vdW-DF3-opt2 run on Hg₂P₂Se₆ in C2/m finished: total magnetic moment per atom = 0.00 Bohr magnetons per atom
r2SCAN, of the electrons alone, at long wavelengths run on MoO₃-II in P2₁/m finished: birefringence δ = 0.383, optical refractive index = 2.252 [observed: MoO3 (Pnma): refractive index = 2.3]
HSE06+D3 run on chalcopyrite ZnSiP2 in I-42d finished: volume per atom = 18.4 Å³ per atom
r2SCAN+rVV10 run on Sn2GeBr6 in C2/m (remark: without LO-TO splitting) finished: highest-frequency Γ mode without LO–TO splitting = 168 cm^-1
r2SCAN, of the electrons alone run on LuOI in Pmmn finished: birefringence δ = 0.236, optical refractive index = 1.983
BEEF-vdW run on La₂CsTe₃ in P6̄m2 finished: ΔH_f = -1.50 eV atom⁻¹
phonons alone in r2SCAN, at 300 K run on CoLaSi₃ in I4mm finished: mean free path of conduction electrons at 300 K with the r2SCAN meta-GGA = 7.1 nm
r²SCAN run on PbYbLa₂ in P4/mmm (remark: the magnetic order is undecided) finished: maximum on-site magnetic moment = 0.12 Bohr magnetons, μ_0M_s = 0.04 T, unsigned degree of spin polarisation at E_F = 3 %, energetic preference for ferromagnetism over the lowest-lying alternative ordering = 1 meV per magnetic atom
r2SCAN+rVV10 run on PtLu₅Te₄ in I4/m finished: calculated energy band gap = 0.00 eV
PBEsol with the coupling to phonons run on ZrBH in R3̄m finished: electronic specific heat coefficient γ = 0.96 mJ/(mol K²)
r²SCAN run on Pt₃Nb₁₃ in Fm3̄ finished: spin polarization P of the electric current (P < 0 for minority spin) = 0.0 %, smallest principal value of the plasma frequency tensor = 2.52 eV, max. eigenvalue of the ω_p tensor = 2.52 eV, ρλ product = 19.1 10⁻¹⁶ Ω m², ρ_0λ along the optimal transport axis = 19.1 10⁻¹⁶ Ω m², highest ρλ among the transport axes = 19.1 10⁻¹⁶ Ω m²
r²SCAN run on tetragonal BaO₂ finished: total magnetic moment per atom = 0.00 Bohr magnetons per atom
HSE run on Ga₂Mn₂S₅ in P3̄m1 finished: calculated direct band gap = 1.75 eV [observed: smallest direct gap = 1.92 eV (powder, diffuse reflectance)]
r2SCAN+rVV10 run on CrSI in Pmmn finished: calculated energy band gap = 0.73 eV
linear response in r2SCAN run on Os₂BaP₂ in I4/mmm finished: electron-phonon coupling constant = 0.27
r²SCAN run on tetragonal YOCl in P4/nmm finished: m*_DOS,e = 0.54 m_e, minimum directional electron effective mass = 0.48 m_e, largest principal value of the conduction-band effective mass tensor = 0.71 m_e, interband spacing to the next-higher band at the electron band edge = 0.30 eV, hole DOS mass = 4.29 m_e, lowest hole effective mass in any crystal direction = 1.29 m_e